How well do first-principles methods describe SrCdB2O5 (C2/c)?

Volume
- calculated, r²SCANh: 11.81 Å³/atom
- calculated, PBE0: 11.98 Å³/atom
- calculated, r²SCAN: 11.87 Å³/atom
- expt.: 11.88 Å³/atom (296 K, diffraction)